{"compound": "AgAuS2", "space_group": "C2/m", "method": "PBEsol", "volume [Å³ per atom]": 19.6}
{"compound": "Cu2InGa5P4S4", "space_group": "I-42m", "method": "r2SCAN", "volume [Å³ per atom]": 20.1}
{"compound": "SnGeS2Se2", "space_group": "P21/m", "method": "rVV10", "volume [Å³ per atom]": 23.7}
{"compound": "ordered Si0.25Ge0.75O2", "space_group": "P21212", "method": "PBEsol", "volume [Å³ per atom]": 14.8}
{"compound": "Ru3Rh5", "space_group": "Pmm2", "method": "PBEsol", "volume [Å³ per atom]": 13.4}
{"compound": "Pt3Ni7", "space_group": "Pmm2", "method": "PET-OMat-S (machine-learned potential)", "volume [Å³ per atom]": 12.4}
{"compound": "ZnHfO3", "space_group": "R-3", "method": "r2SCAN", "volume [Å³ per atom]": 11.5}
{"compound": "TiNiGe half-Heusler", "method": "r2SCAN", "volume [Å³ per atom]": 14.8}
{"compound": "Ti6AlGaC", "space_group": "F-43m", "method": "r2SCAN", "volume [Å³ per atom]": 15.4}
{"compound": "calcium fluoride", "space_group": "P42/mnm", "method": "GAM", "volume [Å³ per atom]": 16.4, "measured": "CaF2 (Fm-3m): volume = 13.58 Å³/atom (diffraction)"}
{"compound": "arsenic monoselenide", "space_group": "Fm-3m", "method": "optB88-vdW", "volume [Å³ per atom]": 22.3, "measured": "AsSe (P21/c): volume = 26.63 Å³/atom (diffraction)"}
{"compound": "Ca3SO5", "space_group": "Imm2", "method": "r2SCAN", "volume [Å³ per atom]": 14.4}
{"compound": "HfSi6C7", "space_group": "Imm2", "method": "r2SCAN", "volume [Å³ per atom]": 11.0}
{"compound": "US2Cl2", "space_group": "R-3m", "method": "LDA+U", "volume [Å³ per atom]": 25.3}
{"compound": "SrCaPt2Al6", "space_group": "Amm2", "method": "PBEsol", "volume [Å³ per atom]": 19.9}
{"compound": "TaCoRu", "space_group": "Imma", "method": "PBEsol", "volume [Å³ per atom]": 13.7}
{"compound": "InGa2Al2BAs6", "space_group": "Cm", "method": "PET-OMAD-S (machine-learned potential)", "volume [Å³ per atom]": 22.0}
{"compound": "Mn4Fe2GeSi", "space_group": "P-4m2", "method": "PET-OMat-S (machine-learned potential)", "volume [Å³ per atom]": 11.3}
{"compound": "Cr3CAs", "space_group": "Cmcm", "method": "PBEsol", "remark": "not the ground state; doubtful: it relaxed to a cell whose proportions differ from the given one's by over 8%", "volume [Å³ per atom]": 10.9}
{"compound": "Zn4Cd6SeSTe8", "space_group": "P1", "method": "PET-MAD-S 1.6 (machine-learned potential)", "volume [Å³ per atom]": 30.7}
{"compound": "Mn2FeNi", "space_group": "I-4m2", "method": "MEAM (force field)", "volume [Å³ per atom]": 11.9}
{"compound": "Zr2IClBr4", "space_group": "Amm2", "method": "vdW-DF2", "volume [Å³ per atom]": 34.3}
{"compound": "Co5NiPt2", "space_group": "Amm2", "method": "EAM (force field)", "volume [Å³ per atom]": 11.8}
{"compound": "LiAuBr2", "space_group": "R-3m", "method": "PBEsol", "volume [Å³ per atom]": 25.8}